First-principles data

- 2H graphite (C), two-dimensional crystal, 5 ML: HSE06 hybrid DFT calculated band gap 0.00 eV [expt.: C (P63/mmc): band gap = 0.0 eV (film, 1 layer, electrical transport in field-effect transistors)]
- trigonal ordered Mg0.5Zn0.5O in P3m1, (11-20) surface, 9.9 Å thick layer: DFT (PBE) mean distance to the nearest neighbour 1.946 Å, distance between the film's outermost nuclei 8.286 Å, shortest distance between two atoms 1.881 Å
- rhombohedral Co6PdPtSi8 in R3: DFT (PBEsol) (remark: doubtful: it includes the strain energy of another functional's geometry) energy of mixing from Co3PdSi4 and Co3PtSi4 in the R3 structure -0.421 meV/atom
- tetragonal YNi2Ge2 in I4/mmm, (100) surface, 6.1 Å thick layer: DFT-LDA (remark: doubtful) density of states within about 0.2 eV of the Fermi level 0.732 states/eV per atom
- ScIn3N4 in Pm-3m, neutral N vacancy (next to 4 In and 2 Sc), 32-atom cell, from the pure elements: PET-OMAD-S (machine-learned potential) formation energy 1.46 eV
- tetragonal In3AsSb2 in I-4m2, (100) surface, 9.0 Å thick layer: r2SCAN meta-GGA electron affinity 3.94 eV
- rhombohedral ZnSiN2 in R3m, (11-20) surface, 9.3 Å thick layer: SevenNet-0 (machine-learned potential) surface energy 0.90 J/m2
- cubic PdSe2, (010) surface, 12.5 Å thick layer: DFT (PBE) surface energy 0.21 J/m2
- ZnO in F-43m: DFT (PBE) volume 12.2 Å³/atom [expt.: ZnO (P63mc): volume = 11.80 Å³/atom (diffraction)]
- B1 HfC, (001) surface, 9.2 Å thick layer: PET-MAD-S 1.6 (machine-learned potential) surface energy 1.83 J/m2 [expt.: HfC (phase not stated): mean surface energy = 1.825 J/m² (1773 K, multiphase equilibrium)]
- trigonal NiCu2Al3 in P-3m1, (10-10) surface, 10.7 Å thick layer: DFT (PBEsol) surface energy 1.55 J/m2
- hexagonal SnSSe in P6_3mc, two-dimensional crystal, thickness 1 layer: DFT-LDA calculated smallest direct gap 1.290 eV
- orthorhombic IrNiGeSi in Pmn2_1: PET-OMat-S (machine-learned potential) lowest optical phonon at the zone centre (negative if imaginary) 83.28 cm⁻¹
- hexagonal HfSiC2 in P6_3mc, (11-20) surface, 5.0 Å thick layer: DFT-LDA calculated band gap 0.00 eV
- monoclinic Cs3KPb2O6 in Pm: DFT-LDA (remark: doubtful: it includes the strain energy of another functional's geometry) formation energy -1.52 eV/atom
- w-BN in P6_3mc: DFT (PBEsol) calculated smallest direct gap 8.210 eV [expt.: BN (hexagonal (h-BN), P63/mmc): smallest direct gap = 6.4 eV (film, 300 K, photocurrent spectroscopy)]
- rhombohedral ordered Sn0.25Si0.25Ge0.5 in R3m, antimony incorporated on the silicon sublattice (site 2 of 2), site fraction 1/8: DFT (PBEsol) substitution energy 0.39 eV
- tetragonal WIrO4 in I4_1md, neutral iridium antisite on the tungsten site, 24-atom host supercell, chemical potentials taken from the elemental phases: r2SCAN meta-GGA formation energy 2.55 eV
- orthorhombic Ba2ZnN2 in Immm, carbon incorporated on the nitrogen sublattice, 10% C doping, -1% biaxial strain in the (100) plane: PBE+D3(BJ) calculated gap between filled and empty levels 0.000 eV
- A15 Nb3Ir: PET-OMat-S (machine-learned potential) formation energy -0.44 eV/atom
- tetragonal ordered Ti0.5Zr0.5N in P4/mmm, neutral boron in an interstitial position, supercell of 32 atoms: DFT (PBEsol) density of states within about 0.4 eV of the Fermi level 0.374 states/eV per atom
- InGaSe2, Cd substituting for In in a sheet, 1 in 9: r2SCAN+rVV10 largest spin moment on one atom 0.091 μB
- InAl2N3 in P3m1, (11-20) surface, 4.9 Å film: DFT (PBE) surface energy 1.66 J/m2
- Heusler TiRu2Al in Fm-3m, (110) surface, 8.5 Å thick layer: DFT-LDA density of states within about 0.2 eV of the Fermi level 0.722 states/eV per atom
- HfTiCu2Ge2 in I4mm, (100) surface, 7.4 Å film: DFT (PBE) work function 4.33 eV
- tetragonal ordered Ga0.5Al0.5P in P-4m2, neutral phosphorus antisite on the aluminum site, 32-atom host supercell, chemical potentials taken from the elemental phases: r2SCAN meta-GGA (remark: doubtful: it includes the strain energy of another functional's geometry) formation energy 3.69 eV
- rhombohedral In6PAs4Sb in R3, silicon incorporated on the arsenic sublattice (site 2 of 2), site fraction 1/8: DFT (PBE) (remark: doubtful) lattice constant c 21.64 Å
- Si2N2O in Cmc21, (010) surface, 8.3 Å film: DFT (PBE) surface energy 1.99 J/m2
- ZrTiO4 in I-4m2, (100) surface, 7.8 Å film: DFT (PBEsol) ionization potential 6.85 eV
- monoclinic GaAl2P3 in Cc, (010) surface, 5.8 Å thick layer: HSE06@PBE electron affinity 4.92 eV
- GaAl3N4 in Cm: DFT (PBE) shortest distance between two atoms 1.893 Å
- AgIn, thin (100)-oriented layer, ~12 Å slab cut parallel to {101} of the tetragonal parent structure, with Au occupying the outermost In sites: LDA (VWN) (remark: doubtful) density of states within about 0.2 eV of the Fermi level 0.344 states/eV per atom